Calculated properties

Ni3PtN in Pm-3m by GGA-PBEsol -> rigidity modulus 75 GPa, Young's modulus (Y) 205 GPa
(102) Cu24Al7Sb surface in Amm2 by r²SCAN -> E_surf 1.32 J m⁻²
MgGeAs2 in I-42d by HSE -> calculated lowest direct bandgap 1.50 eV, ρ_calc 4.15 g/cm^3
GeSeS in I212121, V_S by the study of a defect in HSE06 (with r²SCAN+rVV10's lattice and size correction) -> acceptor transition level of the defect above the valence band maximum (HSE06) 1.99 eV, energy distance from the S vacancy's deepest charge transition level to the closer band edge with the HSE06 hybrid functional 0.83 eV, donor level below the CBM (HSE06) 2.35 eV
Cd3Te2Se in Cc by r²SCAN+rVV10, without spin-orbit coupling, averaged at 300 K, over all directions -> direction-averaged hole mass 0.65 m₀
K8Bi7SbO24 in R3 by HSE -> magnetization M 0.00 μB per atom
RbBa2HfTaO7 in P4/mmm by r²SCAN -> formation energy -3.22 eV/atom
Zn8Ga3CrO8N4 in P1 by r²SCAN -> rigidity modulus 47 GPa, Young's modulus (Y) 130 GPa
scheelite ScVO4, ion: Cu, by: interstitial, directions: 1 by a search for hops corrected in HSE06 (with a learned potential, which alone relaxed some or all structures) -> HSE06 diffusion barrier for interstitial copper along the most favourable path 1.48 eV
KPO3 in P213 by BEEF-vdW -> V/N 18.1 Å^3/atom; vs observed: KPO3 (Pnma): volume = 17.11 Å³/atom (diffraction)
(10-11) Ni2AuSn4 surface in R-3m, slab: large by RPBE -> hydrogen adsorption energy calculated with the RPBE functional 0.08 eV, RPBE adsorption energy of CO -0.72 eV, difference in adsorption energy (H minus CO) calculated with the RPBE functional 0.80 eV
BiMgSbO6 in P42nm by HSE -> calculated bandgap 1.83 eV
ScGaS3 in Pnma by r²SCAN -> ρ_calc 3.04 g/cm^3, E_compound − E_competing phases 3 meV atom⁻¹, cohesive energy 4.65 eV/atom
CaBi4Ti4O15 in Cmc21 by r²SCAN -> V/N 12.6 Å^3/atom
(11-1) P4O6 surface in P21/m by r²SCAN+rVV10 (remark: perhaps lowered by a distortion) -> E_surf 0.08 J m⁻²
AlVSi7O18 in P1 by r²SCAN+rVV10 -> magnetization M 0.00 μB per atom
Ca5La5Ge6 in Amm2 by r²SCAN -> magnetization M 0.06 μB per atom
(10-10) Zr4CuAl7 surface in P-3m1 by r²SCAN -> E_surf 1.84 J m⁻²
Cd3BeTe4 in Pmn21 by r²SCAN+rVV10 -> incompressibility 46 GPa
SrTa2O6 in Pnma by HSE -> V/N 13.2 Å^3/atom; vs observed: volume = 13.12 Å³/atom (diffraction)
(105) TlCu2Se2 surface in I4/mmm by r²SCAN -> E_surf 0.28 J m⁻²
(100) gamma′-V2O5 surface, on: cation by r²SCAN+U -> energy of adsorption of H2O at a metal or metalloid ion site -0.80 eV
(101) MnFe5Al2 surface in P-4m2 by r²SCAN -> E_surf 2.00 J m⁻²
La2Pa in I4/mmm by r²SCAN+rVV10 -> magnetization M 0.00 μB per atom